DFT results

Compound, Symmetry, Case, Functional, Result, experimental value
SnSi3O8, Pmmm, -2% biaxial strain in the (001) plane, GGA-PBEsol, cell length a 2.760 Å; b 6.036 Å; unit-cell parameter c 6.248 Å; ρ 5.281 g cm⁻³; average distance from each atom to its closest neighbor 1.778 Å; minimum distance from Si to its nearest neighbors 1.674 Å, -
PbCdSSe, P3m1, under uniaxial strain of -0.5% in the [11-20] direction, r2SCAN meta-GGA, cell length a 4.067 Å; unit-cell parameter c 7.003 Å; ρ 7.157 g cm⁻³; average distance from each atom to its closest neighbor 2.850 Å; minimum distance from S to its nearest neighbors 2.744 Å; d_max from S to its first coordination shell 3.055 Å, -
CdZnSSe, P3m1, -, DFT-LDA, cell length a 3.954 Å; unit-cell parameter c 6.641 Å; ρ 5.334 g cm⁻³; average distance from each atom to its closest neighbor 2.405 Å; minimum distance from Zn to its nearest neighbors 2.372 Å; d_max from Zn to its first coordination shell 2.403 Å, -
CaIn2, P63/mmc, -, GGA-PBEsol, cell length a 4.874 Å; unit-cell parameter c 7.638 Å; ρ 5.700 g cm⁻³; average distance from each atom to its closest neighbor 3.008 Å; minimum distance from Ca to its nearest neighbors 3.211 Å; d_max from Ca to its first coordination shell 3.819 Å, "a = 4.9, c = 7.75 Å (CaIn2 type)"
InAlAsN, Pmm2, biaxially strained by +1.5% in the (001) plane, GGA-PBE, cell length a 3.345 Å; b 4.102 Å; unit-cell parameter c 5.553 Å; ρ 5.028 g cm⁻³; average distance from each atom to its closest neighbor 2.156 Å; minimum distance from Al to its nearest neighbors 1.913 Å, -
orthorhombic MgSiN2, -, -, GGA-PBEsol, cell length a 5.277 Å; b 6.470 Å; unit-cell parameter c 4.994 Å; ρ 3.132 g cm⁻³; average distance from each atom to its closest neighbor 1.827 Å; min. NN distance for Mg 2.070 Å, "a = 5.282, b = 6.459, c = 4.986 Å (293 K, powder XRD, on the paper's own axes), density = 3.12 g/cm³ (X-ray density, X-ray powder diffraction)"
BaNdV2O5, P4/mmm, -, GGA-PBEsol, cell length a 3.868 Å; unit-cell parameter c 7.319 Å; ρ 7.027 g cm⁻³; average distance from each atom to its closest neighbor 2.092 Å, -
CuGaAl, Pmmm, -, GGA-PBEsol, cell length a 2.885 Å; b 4.066 Å; unit-cell parameter c 4.102 Å; ρ 5.530 g cm⁻³; average distance from each atom to its closest neighbor 2.498 Å, -
Sb2POCl, P4/nmm, -, GGA-PBEsol, cell length a 3.874 Å; unit-cell parameter c 13.58 Å; ρ 5.312 g cm⁻³; average distance from each atom to its closest neighbor 2.546 Å, -
B-Nb2O5, -, under uniaxial strain of -0.8% in the [010] direction, GGA-PBEsol, cell length a 12.81 Å; b 4.847 Å; unit-cell parameter c 5.567 Å; ρ 5.273 g cm⁻³; average distance from each atom to its closest neighbor 1.860 Å; minimum distance from O to its nearest neighbors 1.805 Å, "Nb2O5 (C2/c): a = 12.73 Å (crystal structure determination, on the paper's own axes); unstrained Nb2O5 (B, C2/c): density = 5.29 g/cm³ (X-ray)"
Mg2Cd2S3Se, Cmmm, -, GGA-PBE, cell length a 7.700 Å; b 10.91 Å; unit-cell parameter c 3.848 Å; ρ 4.609 g cm⁻³; average distance from each atom to its closest neighbor 2.705 Å; minimum distance from Cd to its nearest neighbors 2.699 Å, -
MgPr4Ni, F-43m, -, GGA-PBE, cell length a 14.14 Å, a = 14.037 Å (X-ray diffraction)
ThAu, Cmcm, biaxially strained by +1% in the (001) plane, r2SCAN meta-GGA, cell length a 3.906 Å; b 11.89 Å; unit-cell parameter c 4.528 Å; ρ 13.55 g cm⁻³; average distance from each atom to its closest neighbor 3.010 Å; minimum distance from Au to its nearest neighbors 2.914 Å, -
In6GaSb, P-6m2, -, GGA-PBE, cell length a 6.660 Å; unit-cell parameter c 5.609 Å; ρ 6.786 g cm⁻³; average distance from each atom to its closest neighbor 3.310 Å, -
Sc2YN3, P-3m1, biaxially strained by +1% in the (0001) plane, GGA-PBEsol, cell length a 3.289 Å; unit-cell parameter c 7.936 Å; ρ 4.933 g cm⁻³; average distance from each atom to its closest neighbor 2.299 Å; minimum distance from Y to its nearest neighbors 2.376 Å; d_max from Y to its first coordination shell 2.376 Å, -
BaSr2Ti3O9, P-3m1, -2% biaxial strain in the (0001) plane, GGA-PBE, cell length a 5.508 Å; unit-cell parameter c 6.960 Å; ρ 5.449 g cm⁻³; average distance from each atom to its closest neighbor 2.125 Å; minimum distance from O to its nearest neighbors 1.965 Å; d_max from O to its first coordination shell 1.972 Å, -